Calculated properties

| Formula | Space group | System | experiment | Functional | Remark | Result |
|---|---|---|---|---|---|---|
| Ca2Cu4SeS3 | Cm | - | - | SevenNet-l3i5+D3(BJ) (machine-learned potential) | without LO-TO splitting | highest optical phonon frequency at Γ 310 cm-1 |
| Ba3Zn2P4 | C2/m | - | - | PET-MAD-S 1.6 (machine-learned potential) | - | lowest zone-centre optic mode frequency (negative when imaginary) 67.34 cm-1 |
| Ca2TeF2 | I4/mmm | - | - | PBEsol | - | elastic tensor component C13 34.29 GPa; elastic tensor component C33 98.68 GPa; elastic tensor component C44 24.23 GPa; Voigt-Reuss-Hill Poisson ratio ν_VRH 0.277; vL (polycrystal) 4.851 km/s; transverse elastic wave velocity in the polycrystal 2.694 km/s |
| BaSr2Te3 | P-3m1 | - | - | LDA | - | V/N 36.6 Å^3/atom |
| CdZn3S4 | Amm2 | +1.6% (001) biaxial strain | - | PBEsol | - | lowest zone-centre optic mode frequency (negative when imaginary) 52.53 cm-1; orientationally averaged electronic relative permittivity εr,∞ 6.214; long-wavelength refractive index n∞ averaged over polarisation directions 2.493 |
| BaBeAsH | P3m1 | - | - | PBEsol | - | V/N 17.8 Å^3/atom |
| Sr2Ir3Ag | R-3m | - | - | HISS | - | calculated band-gap energy 0.00 eV |
| GaAl3P3Sb | Cm | uniaxially strained by -1% along [010] | - | GFN1-xTB (tight binding) | without LO-TO splitting | highest optical phonon frequency at Γ 405 cm-1 |
| SrPtSn | P4/nmm | - | - | HSE06 | - | D(E) averaged from about 0.2 eV below to about 0.2 eV above EF 0.517 states/eV per atom |
| Li2GeTe3 | Imm2 | - | - | r2SCAN | - | enthalpy of formation -0.60 eV per atom |
| BaNbBiO6 | P312 | - | - | HSE06 | - | elastic tensor component C33 85.00 GPa; elastic tensor component C44 27.38 GPa; Voigt-Reuss-Hill Poisson ratio ν_VRH 0.327; vL (polycrystal) 4.590 km/s; transverse elastic wave velocity in the polycrystal 2.328 km/s; elastic-constant Debye temperature TD 305.0 K |
| Pb2AlTaO6 | Fm-3m | - | - | GAM | without LO-TO splitting | highest optical phonon frequency at Γ 763 cm-1 |
| HgZn3SeTe3 | Amm2 | - | - | r2SCAN+D4+SOC | - | enthalpy of formation -0.47 eV per atom |
| cobalt trifluoride | R-3c | - | density = 3.88 g/cm³ (hexagonal) | r2SCAN | - | calculated density 4.106 g/cc; mean NN distance 1.915 Å |
| MnP-type iridium monosilicide | Pnma | - | volume = 13.99 Å³/atom (diffraction) | PBEsol | - | V/N 14.0 Å^3/atom |
| BeZnTe2 | P-4m2 | - | - | r2SCAN | - | orientationally averaged electronic relative permittivity εr,∞ 7.346; long-wavelength refractive index n∞ averaged over polarisation directions 2.710; birefringence n∥ − n⊥ relative to the optic axis 0.016 |
| Ca2OTe | P4/nmm | - | - | PBEsol | - | V/N 22.3 Å^3/atom |
| YHfIrZn | F-43m | - | - | r2SCAN-L | - | enthalpy of formation -0.55 eV per atom |
| CuCd2AlS4 | I-4 | - | - | HSE06 | - | lowest zone-centre optic mode frequency (negative when imaginary) 65.18 cm-1 |
| B2 CoFe | - | -2% (111) biaxial strain | - | PET-OMat-S (machine-learned potential) | without LO-TO splitting | highest optical phonon frequency at Γ 258 cm-1 |
| PdCuPO | P4/nmm | - | - | MS-PBEl | - | D(E) averaged from about 0.2 eV below to about 0.2 eV above EF 0.623 states/eV per atom |
| aluminum antimonide | P42/mnm | - | AlSb (zincblende, F-43m): formation enthalpy = -50.2 kJ/mol (300 K) | r2SCAN | - | enthalpy of formation -0.19 eV per atom |
| ScAu4Sn | P6/mmm | - | - | optB88-vdW | doubtful: it includes the strain energy of another functional's geometry | enthalpy of formation -0.35 eV per atom |
| CaIn2PbI6 | R3 | - | - | HSE06 | - | average electron effective mass 0.75 m₀ |